DFT results

Al2In3SbSe6 (space group C2/m) by DFT-PBEsol → average volume per atom 24.2 Å³ per atom
ordered AlP0.2As0.2Sb0.6 (space group Imm2), at 1 GPa by PBEsol+D3 → average volume per atom 25.5 Å³ per atom
RuY2Si (space group P4/mmm) by revTPSS → average volume per atom 20.2 Å³ per atom
sphalerite (zinc(II) sulfide) by SCAN+rVV10 → average volume per atom 19.2 Å³ per atom [experiment: volume 19.84 Å³/atom (diffraction)]
Zn2Hg5S7 (space group I-4m2) by rev-vdW-DF2 → average volume per atom 24.7 Å³ per atom
CaMg2N2 (calcium magnesium nitride) (space group P-3m1) by PET-OMAD-S (machine-learned potential) → average volume per atom 13.0 Å³ per atom
Cd4Mg2TeSSe4 (space group C2/m) by mBEEF → average volume per atom 22.8 Å³ per atom
Zn2Mg2Sr (space group I4/mmm) by DFT-PBEsol → average volume per atom 23.4 Å³ per atom
Cu6S2Se (space group I4/mmm) by DFT (LDA) → average volume per atom 14.0 Å³ per atom
ordered Be2Zr0.5Ti0.5 (space group Immm) by PET-MAD-S 1.6 (machine-learned potential) → average volume per atom 12.6 Å³ per atom
Cd2SrO3 (space group Immm) by DFT-PBEsol → average volume per atom 14.9 Å³ per atom
Ga2CuAg (space group I4/mmm) by r2SCAN+D3(BJ)-ATM → average volume per atom 15.1 Å³ per atom